With PET-MAD-S 1.6 (machine-learned potential), we obtain for Hf3NbC2Si2 (space group P3m1) an atomic volume of 15.0 Å³ per atom.
Calculations on titanium tin tantalum telluride (TiSnTaTe6) (space group P3m1, no. 156) with r2SCAN+D3(BJ) yield an atomic volume of 29.1 Å³ per atom.
Calculations on strontium platinum cobalt silicide (Sr2PtCoSi2) (space group P-4m2, no. 115) with MS-PBEl yield an atomic volume of 24.2 Å³ per atom.
With DFT-HSE06, we obtain for intermetallic TaRh2Al (space group P4/mmm, no. 123) (ε_[110] = -1%, uniaxial) an atomic volume of 14.2 Å³ per atom.
Calculations on In5GaTe8 (space group I-4) with DFT-r2SCAN yield an atomic volume of 33.3 Å³ per atom.
Calculations on ordered Cd0.8Zn0.2O (space group R3m, no. 160) (8 GPa) with DFT-r2SCAN yield an atomic volume of 14.5 Å³ per atom.
Calculations on intermetallic MnAgGa2 (space group P4/mmm, no. 123) with DFT-PBEsol yield an atomic volume of 14.5 Å³ per atom.
Calculations on Bi5SiS4 (space group I4/m) with HISS yield an atomic volume of 25.9 Å³ per atom.
Calculations on tungsten titanium oxide (WTi3O8) (space group Immm, no. 71) (+1.2% (001) biaxial strain) with DFT-PBEsol (remark: doubtful) yield an atomic volume of 10.8 Å³ per atom.
With r2SCAN+rVV10, we obtain for Ge2Cd2SeTe3 (space group P3m1) an atomic volume of 32.6 Å³ per atom.
Calculations on GeAs2S2Te2 (space group Pmm2, no. 25) (0.5 GPa) with r2SCAN+D3(BJ) yield an atomic volume of 24.5 Å³ per atom.
With MS0, we obtain for intermetallic Au5Al (space group P4/mmm, no. 123) (+0.8% (001) biaxial strain) an atomic volume of 16.6 Å³ per atom.
Calculations on Sn6Si3C (space group I-4m2, no. 119) with DFT-PBEsol yield an atomic volume of 25.8 Å³ per atom.
Calculations on B2 RhIn (ε_[111] = +1%, uniaxial) with SevenNet-l3i5 (machine-learned potential) yield an atomic volume of 17.1 Å³ per atom. As measured, unstrained RhIn (Pm-3m) has a volume of 16.32 Å³/atom (diffraction).
With PET-OMat-S (machine-learned potential), we obtain for SrZrO3 (space group Pnma) (+1% biaxial strain in the (100) plane) an atomic volume of 14.3 Å³ per atom. In experiments on unstrained SrZrO3 (Pnma), the volume is 13.79 Å³/atom (diffraction).
With EAM (force field), we obtain for CoPt2Ni5 (space group I4/mmm) (-0.75% uniaxial strain along [001]) an atomic volume of 11.7 Å³ per atom.